DFT results

crystal	space group	case	theory	remark	result	experiment
Y3AlO6	No. 146	-	HSE06@PBE	-	calculated E_gap 6.36 eV	-
VCr2Se2Te4	No. 12	ultrathin sheet, 2 ML	rVV10	-	electronic DOS in a window of about ±0.2 eV centered on the Fermi energy 0.539 states/eV per atom; spin polarisation of the electronic states near the Fermi level 45.44 %; largest atomic spin magnetic moment 2.508 Bohr magnetons	-
Ge5Si(010) slab	No. 44	18.1 Å thick hydrogen-passivated film	PBE	-	conduction band minimum below the vacuum level 3.89 eV	-
WMoSSe3	No. 156	neutral Mo on the W site (Mo_{W}), 24-atom host supercell	PBE0	-	calculated largest gap near EF 1.935 eV; calculated energy of the lowest unoccupied state relative to the highest occupied state 1.935 eV	-
Ge3Si3N8	Imm2	C substituting for N (site 4 of 4), 1 in 16	PBE	-	substitutional energy 3.23 eV	-
TaNbWRu9	No. 156	-	PET-OMat-S (machine-learned potential)	-	average volume per atom 14.7 Å³/atom	-
HfSSe	-	neutral missing Se atom (v_{Se}) in a sheet, 36-atom host supercell	LDA	-	separation of the outermost nuclei along the surface normal 3.204 Å; average outward displacement of the defect's nearest neighbors 0.354 Å; displacement d_max of the most displaced host atom 0.355 Å	-
ordered GaTe0.5Se0.5	No. 160	ultrathin sheet, layer count 1	PBE+D3(BJ)	-	cleavage energy Ecl 0.31 J/m^2	-
SrPbZrRuO6	No. 82	-	PBEsol	-	ρ_calc 7.498 g/cc; average nearest-neighbor distance 2.114 Å; a-axis length 5.649 Å; length of lattice vector c 8.095 Å; average distance between Sr and its 12 nearest neighbours 2.843 Å; average distance between Pb and its 12 nearest neighbours 2.844 Å	-
TiSTe	No. 156	ultrathin sheet, 3 ML	r2SCAN+D3(BJ)	-	electronic DOS in a window of about ±0.2 eV centered on the Fermi energy 0.306 states/eV per atom	-
Ni2Cu3Au3	P2/m	-	r2SCAN	-	formation energy per atom 0.04 eV per atom	-
HfPtSe3Te	Pm	-	PET-MAD-S 1.6 (machine-learned potential)	doubtful: it includes the strain energy of another functional's geometry	formation energy per atom -0.84 eV per atom	-
InGaAsSb	No. 160	-	PET-MAD-S 1.6 (machine-learned potential)	-	average volume per atom 28.6 Å³/atom	-
ordered Sb2Se1.5Te1.5	-	Cl on the Se site (Cl_{Se}) (6-fold site) in a sheet, 1 in every 6 substituted	PBEsol	doubtful	work function Φ 4.27 eV	-
calcite CaCO3	R-3c	-	r2SCAN+rVV10	-	directionally averaged hole effective mass (harmonic mean) 2.614 m0	-
Ag5NiSn2	Pmm2	Ge substituting for Sn (site 2 of 2), 12.5% Ge	PW91	-	electronic DOS in a window of about ±0.4 eV centered on the Fermi energy 0.381 states/eV per atom	-
EuGa4	I4/mmm	-	PBE	-	average volume per atom 20.8 Å³/atom	volume = 20.94 Å³/atom (diffraction)
TiCrAlC	P-3m1	(10-10) surface, 7.7 Å film	PBEsol	doubtful: it includes the strain energy of another functional's geometry	γ_surf 3.06 J/m^2	-
Co	Fm-3m	(111) surface, 6.1 Å film	PBE	-	net magnetic moment μ 1.66 μB/atom	-
ScIn3O6	R3	Zn substituting for In (site 3 of 3), 1 in 12	PBE	-	total spin magnetic moment of the cell 1 Bohr magnetons; largest atomic spin magnetic moment 0.119 Bohr magnetons	-
K5Cl3Br2	Immm	(100) surface, 4.5 Å film	PBEsol	-	E_vac − E_VBM 5.95 eV	-
SnGe4SeTe4	No. 8	neutral Sn on the Ge site (Sn_{Ge}) (site 2 of 4), 30-atom cell, chemical potentials of the pure elements	LDA	doubtful: it includes the strain energy of another functional's geometry	formation enthalpy -0.35 eV	-
SrCuNiAs2	No. 119	-	PET-OMat-S (machine-learned potential)	-	elastic tensor component C44 33.98 GPa	-
ZrGeO4	-	(001) film, about 10 Å thick, with S for the outermost O	PBE0@PBE	-	conduction band minimum below the vacuum level 3.91 eV	-
BiSb3Se2Te4	Cm	neutral Bi-on-Se antisite (6-fold site), 30-atom cell	PBE+D3(BJ)	doubtful	total spin magnetic moment of the cell 0.489 Bohr magnetons; largest atomic spin magnetic moment 0.055 Bohr magnetons	-
B2PN	No. 8	-	GFN1-xTB (tight binding)	-	directionally averaged hole effective mass (harmonic mean) 0.619 m0; arithmetic mean of the Voigt and Reuss shear moduli 203.6 GPa; Hill-averaged Young's modulus 476.2 GPa; maximum zone-centre vibrational frequency of the computational cell 981.6 cm-1; mixing enthalpy with respect to P63mc BN and P63mc BP 327.5 meV atom⁻¹; Poisson's ratio (Voigt–Reuss–Hill average) 0.169	-
SnGeSb4Te8	No. 10	ultrathin sheet, 2 ML	rev-vdW-DF2	-	average nearest-neighbor distance 3.023 Å; separation of the outermost nuclei along the surface normal 24.79 Å; average interlayer spacing 13.77 Å	-
YC6	P63/mmc	neutral Y vacancy, 42-atom cell, C-rich	PBEsol	-	formation enthalpy 0.29 eV	-
TaSiC2(11-20) slab	No. 160	slab thickness = 4.8 Å	PBEsol	-	γ_surf 2.12 J/m^2	-
SnGe2SeTe2(11-20) slab	No. 156	slab thickness = 4.2 Å	PBEsol	-	E_vac − E_VBM 4.62 eV	-
MgZn2S2Se(100) slab	No. 119	slab thickness = 8.0 Å	PBE+D3(BJ)	-	E_vac − E_VBM 6.04 eV	-
Te-I	-	neutral vacancy (v_{Te}), biaxially strained by +1.6% in the (0001) plane, supercell of 27 atoms, pure-element chemical potentials	r2SCAN+rVV10	doubtful: it includes the strain energy of another functional's geometry	formation enthalpy 1.21 eV	Te (P3121): vacancy formation energy = 0.8 eV (single crystal, approximate, from quenched-in acceptor concentration attributed to vacancies, quenching)